Computed values

According to optB88-vdW, YTaGe in P4/nmm (remark: doubtful: it includes the strain energy of another functional's geometry) has a heat of formation of -0.6 eV atom⁻¹.
According to rMS-RPBEl, HfNbZr2Ti4As4 in Amm2 has a theoretical band-gap energy of 0.0 eV.
At the r²SCAN level, Hf₂BiAs in R3̄m shows a bulk elastic modulus of 107 GPa.
According to SevenNet-l3i5 (machine-learned potential), Sc₆Ni₂Ru₃ in Immm has a mean atomic volume of 18 Å³ per atom.
According to rev-vdW-DF2, ordered Mo₀.₇₅W₀.₂₅Te₂ in Imm2 (+1.5% isotropic strain within the (010) plane) has a theoretical smallest direct gap of 0.871 eV.
According to WC, zirconium monotelluride (ZrTe) in P6̄m2 (+3% strain applied along the [11̄00] axis) has a mean atomic volume of 24 Å³ per atom. As measured, unstrained ZrTe (P-6m2) has a volume of 23.63 Å³/atom (diffraction).
According to GGA-PBEsol, ordered Cd₀.₅Zn₀.₅S₀.₅Se₀.₅ in P6₃mc (+2% isotropic strain within the (101̄0) plane) has a total energy per atom referenced to zero strain of 5.448 meV atom⁻¹ and a mean in-plane normal stress in the tension-positive convention of 1.941 GPa.
At the HSE level, PtSSe in P6₃mc (in the HfSSe lattice) shows a conduction-band effective mass of 0.34 mₑ.
At the PET-OMAD-S (machine-learned potential) level, Ge7C3 in Cm shows a bulk elastic modulus of 104 GPa.
At the PBEsol+SOC level, Sr₂IrGa₂ in C2/m shows an average DOS within approximately ±0.2 eV of the Fermi level of 0.645 states/eV per atom.
At the r²SCAN level, AuCuF₆ in R3̄ shows a unit-cell parameter a of 5.268 Å, a density of 5.637 g/cm^3 and an average distance from each atom to its closest neighbor of 1.954 Å.
According to GGA-PBEsol, Ti₄CuNi in P4/mmm (at 2 GPa) has a mean atomic volume of 14 Å³ per atom.